compound, symmetry, experiment, method, remark, calculated energy gap [eV]
two-layer pseudowollastonite (CaSiO3), C2/c, -, HSE06, -, 6.57
zirconium tungstate, "C2/m, #12", ZrW2O8 (P213): band gap = 4.0 eV, HSE06, -, 4.77
CsZnP (cesium zinc phosphide), "P63/mmc, #194", -, HSE06, -, 1.10
SrAgTeF, "P4/nmm, #129", -, G0W0 with spin-orbit coupling, -, 2.45
YSb3Te6, "R3m, #160", -, HSE06, -, 0.73
AgCu2AsTe4, "I-4, #82", -, HSE06, -, 0.00
KNd(CO3)2, "Pmn21, #31", -, PBE0, 4f levels left out, 7.06
CuInSnS4 thiospinel, "Imma, #74", "CuInSnS4 (alloy, Fd-3m): band gap = 1.58 eV (80 K, photoluminescence)", HSE06, -, 1.31